First-principles data

ordered Hf0.5Ti0.5NbN (space group #6) by DFT-HSE06 => calculated band gap 0.00 eV
InSbTeO6 (space group #149) by DFT-HSE06 (remark: doubtful: two programs disagree under PBEsol) => calculated band gap 2.12 eV
BaMgAl3 intermetallic (space group #119), [100] axis strained uniaxially by +1% by optB88-vdW => calculated band gap 0.00 eV
potassium phosphide (K3P) (space group #194) by DFT-PBEsol => calculated band gap 0.25 eV
rubidium niobium oxide (RbNbO3) (space group #99) by sX-LDA => calculated band gap 2.94 eV
Rh2GaSi2 (space group C2/m) by DFT-r2SCAN => calculated band gap 0.00 eV
LaMnSbO6 (space group #149), (10-10) plane strained biaxially by -3%, remaining dimensions unchanged by DFT (LDA) => calculated band gap 1.47 eV
ZrCu6Al intermetallic (space group #123) by rMS-RPBEl => calculated band gap 0.00 eV
TlAsS2 (space group #160) by DFT-HSE06 => calculated band gap 1.33 eV [experiment: TlAsS2 (lorandite, P21/c): band gap = 2.25 eV (single crystal, polarized optical spectroscopy)]
ordered CdS0.8Te0.2 (space group #160) by M08-SO => calculated band gap 2.16 eV [experiment: CdS0.8Te0.2 (alloy): optical gap = 2.0 eV (film, direct allowed transition, Tauc plot)]
yttrium lutetium vanadium selenide (YLuV2Se8) (space group #82), (001) plane strained biaxially by +0.75% by r²SCAN+SOC => calculated band gap 0.28 eV
V2Ir3In (space group P4/mmm) by WC => calculated band gap 0.00 eV